First-principles data

an estimate of Ce³⁺'s light (PBEsol ΔSCF and a learned potential's force constants) gives La3Sb5O12 in I-43m, No. 217 an estimated Stokes shift of Ce³⁺ of 0.31 eV and an estimated width of each of Ce³⁺'s two emission bands at 300 K of 245 meV.
r²SCANh gives CsSnIO6 in P312, No. 149 a calculated band gap of 4.1 eV.
r2SCAN gives the Ti3CrC4(021) surface in Cmmm, No. 65 (slab: large) an adsorption energy of H by r2SCAN of -0.30 eV, an adsorption energy of S by r2SCAN of -1.04 eV and an adsorption energy of H less that of S by r2SCAN of 0.73 eV.
the study of a defect in DD-RSH-CAM (with r²SCAN+rVV10's lattice and size correction) gives N vacancy in CdInAlGeN4 in Pc a distance of the anion vacancy's deepest level from a band edge, by DD-RSH-CAM of 0.87 eV.